rhombohedral B2O6ScY [R-3] was studied in r2SCAN meta-GGA, where its bulk modulus B0 equals 161 GPa. Within HSE06 hybrid DFT, tetragonal Be2GeP4Sn [I-4] is found to have a calculated VBM–CBM gap of 1.6 eV. Ba2InSbO6 [Fm-3m] was studied in the Bethe-Salpeter equation (on r²SCAN's bands), where its lowest singlet exciton binding energy from the Bethe–Salpeter equation equals 0.160 eV, its exciton singlet–triplet splitting equals 9.7 meV and its offset above S1 of the lowest singlet exciton that is not optically dark equals 160 meV. monoclinic BLiNiO3 [C2/c] was studied in r²SCAN+U, where its bulk modulus B0 equals 107 GPa. Within GGA-PBEsol, monoclinic Ga3Mg3Zn (001) [C2/m] is found to have a surface energy σ of 0.9 J/m2. Within strained cells' stresses (r²SCAN+rVV10), triclinic Ge3ScTe6 [P-1] (temperature: 600, bands: hse06, carriers: holes, doping: 19) is found to have an input longitudinal modulus for the AMSET calculation of 42 GPa. Within r2SCAN meta-GGA, tetragonal Mn3Ta5 [P-4m2] is found to have an enthalpy of formation of 0.0 eV atom⁻¹. Within HSE06 hybrid DFT, Cu2SeBr [I-42d] is found to have an enthalpy of formation of -0.3 eV atom⁻¹. Na4Au3Al [R3m] was studied in r2SCAN meta-GGA, where its V/N equals 20 A^3/atom. Within r²SCAN+rVV10, zinc-blende Ge0.5Si0.5 is found to have a BTE-calculated LTC along the a axis at 300 K using r2SCAN of 136.73 W m-1 K-1, a κL along b at 300 K (r2SCAN, phonon BTE) of 136.73 W m-1 K-1, a r2SCAN BTE lattice thermal conductivity along c at 300 K of 136.73 W m-1 K-1, a Λ at κ_cum/κL = 0.5 (r2SCAN phonon BTE, 300 K) of 845.5 nm, a lattice contribution to the thermal conductivity at 300 K (directional average, single isotope per element, r2SCAN + BTE) of 203.96 W m-1 K-1 and a four-phonon scattering fraction for heat-carrying modes at 300 K from the Boltzmann transport equation with r2SCAN of 12.4 %. Within r2SCAN meta-GGA, monoclinic C5Hf6 [C2/m] is found to have a ħω_p (r²SCAN) of 3.83 eV, a r2SCAN square-wire resistivity ρ (w = 8 nm, T = 300 K) of 29.6 micro-ohm cm, a phonon-limited electrical resistivity at 77 K from the Ziman formula of 1.58 micro-ohm cm, a Drude relaxation time at 300 K (r2SCAN) of 19.4 fs, a temperature coefficient of resistivity (TCR) due to electron-phonon scattering at 300 K, calculated with r2SCAN of 0.482 % per K and a resistivity anisotropy ρ_max/ρ_min (r2SCAN) of 1.44. Within r2SCAN meta-GGA, cubic GeIn4Se4 [Pa-3] is found to have an ion-clamped dielectric constant of 8.93. SrMgSi [Pnma] was studied in G0W0 from r²SCAN, with spin-orbit coupling where it matters, averaged at 300 K, over all directions, where its average hole effective mass (G0W0) equals 0.437 m0. hexagonal BaNiO3 [P6_3cm] was studied in r²SCAN+U, where its ρ equals 6.12 g cm⁻³ and its E_hull (compound itself excluded from the hull) equals -69 meV per atom. hexagonal BaTiO3 [P63/mmc] was studied in r2SCAN meta-GGA, where its enthalpy of formation equals -3.4 eV atom⁻¹. As measured, BaTiO3 (P4mm) has a formation enthalpy of -1660 kJ/mol (298 K, Barin's thermochemical tables). Within ensemble Monte Carlo (on r²SCAN's valleys corrected by HSE06, with an input set by hand), tetragonal As4CdGe2Zn [I-4] (bands: hse06, direction: fastest, kelvin: 300, field: 100, length: 50, height: 0.2) (remark: with an input chosen by hand) is found to have an electron peak velocity v_peak of 1.72 10⁷ cm/s, a field required for 90% of maximum electron velocity of 0.9 kV/cm, an electron peak-velocity field of 1.3 kV/cm, an electron velocity roll-off from the peak field Ep to 2E_p of 28 %, an electron drift velocity at 100 kV/cm of 0.44 10⁷ cm/s and an average electron energy at 100 kV/cm of 0.646 eV.